First-principles data

formula & symmetry & case & theory & remark & highest optical phonon frequency at Γ [cm^-1] & experiment \\
\hline
BiCuPCl & P3m1, #156 & - & LDA & without LO-TO splitting & 292 & - \\
SiGe & P$\bar{3}$m1, #164 & -4.5% [0001] uniaxial strain, lateral dimensions fixed & Tersoff (force field) & without LO-TO splitting & 550 & Si0.5Ge0.5 (diamond-type random alloy, Fd-3m): highest zone-centre phonon = 490 cm⁻¹ (film, 300 K, Raman scattering) \\
VCo$_{2}$Si$_{6}$ & P$\bar{3}$m1, #164 & - & PET-OMat-S (machine-learned potential) & without LO-TO splitting & 396 & - \\
ZnCd$_{3}$Se$_{4}$ & P2$_{1}$, #4 & - & Stillinger-Weber (force field) & without LO-TO splitting & 310 & - \\